formula & space group & functional & result & measured \\
\hline
t-Fe$_{3}$B & I$\bar{4}$, tetragonal & DFT (r2SCAN) & elastic constant (C16) 12.4 GPa & - \\
monoclinic Y$_{4}$NSeS$_{2}$ & P2/m, monoclinic & DFT (r2SCAN) & nearest neighbours (Y–N) 2.47 Å; nearest neighbours (Y–S) 2.67 Å; nearest neighbours (Y–Se) 2.81 Å & - \\
monoclinic K$_{3}$TlPa$_{2}$Te$_{6}$ & C2/m, monoclinic & r2SCAN+rVV10 shifted to the HSE06 gap & refractive index at 589 nm (at 35° from c) 2.49; refractive index at 589 nm (at 6° from b) 2.82; refractive index at 589 nm (at 49° from a) 2.94 & - \\
tetragonal Zr$_{4}$AgIn$_{3}$ & I4/mmm, tetragonal & DFT (r2SCAN) & shear modulus 39.6 GPa; Young's modulus 105 GPa; Poisson ratio 0.33; density 7.94 g/cm³; hydrostatic bulk modulus 103 GPa; universal anisotropy index 2.0 & - \\
Mg2Ta2O7 & P-1 & DFT (r2SCAN) & elastic constant (C24) 0.2 GPa; elastic constant (C25) 17.9 GPa; elastic constant (C26) -1.5 GPa; elastic constant (C34) 4.0 GPa; elastic constant (C35) 3.2 GPa; elastic constant (C36) 10.2 GPa & - \\
hexagonal Mg$_{2}$Ni$_{3}$In$_{3}$ & P6$_{3}$/mcm, hexagonal & DFT (r2SCAN) & quadrupole coupling size (Ni) 8.94 MHz; highest NQR line (Ni) 4.66 MHz; field gradient Vzz (In) -11.7 ×10²¹ V/m²; field gradient's asymmetry (In) 0.95; quadrupole coupling size (In) 218 MHz; highest NQR line (In) 33.5 MHz & - \\
orthorhombic ErCuO$_{3}$ & Pbcm, orthorhombic & DFT (r2SCAN) & mean Bader basin volume (Er) 12.1 Å³; mean Bader basin volume (Cu) 10.3 Å³; mean Bader basin volume (O) 12.0 Å³ & - \\
monoclinic NaScSn$_{2}$Cl$_{8}$ & P2/m, monoclinic & r2SCAN+rVV10 shifted to the HSE06 gap & refractive index at long wavelengths 1.98; electronic permittivity 3.90; refractive index at 589 nm 2.05; birefringence at long wavelengths 0.026; birefringence at 589 nm 0.042; Abbe number 16 & - \\
tetragonal W$_{2}$FePt & P4/mmm, tetragonal & DFT (r2SCAN) & elastic constant (C11) 367 GPa; elastic constant (C12) 283 GPa; elastic constant (C13) 187 GPa; elastic constant (C33) 400 GPa; elastic constant (C44) 160 GPa; elastic constant (C66) 241 GPa & - \\
TaRuSi & P-62m & DFT (r2SCAN) & plasma frequency 2.66 eV; rms Fermi velocity 2.27 ×10⁵ m/s; resistivity times mean free path 17.4 ×10⁻¹⁶ Ω m²; lowest plasma frequency 2.14 eV; highest plasma frequency 3.48 eV; resistivity times mean free path along best axis 10.6 ×10⁻¹⁶ Ω m² & - \\
KAlSb4 & Pnma & r2SCAN+rVV10 & quadrupole coupling size (Al) 0.767 MHz; highest NQR line (Al) 0.228 MHz & - \\
monoclinic CaZn$_{2}$Ge$_{2}$ & C2/m, monoclinic & DFT (r2SCAN) & volume 19.1 Å³/atom & CaZn2Ge2 (I4/mmm): volume = 19.23 Å³/atom (diffraction) \\